C5H9FN2O3 (P212121): theory against experiment

Volume: calculated: r²SCAN+rVV10 9 Å³/atom | measured: 9.29 Å³/atom (143 K, diffraction)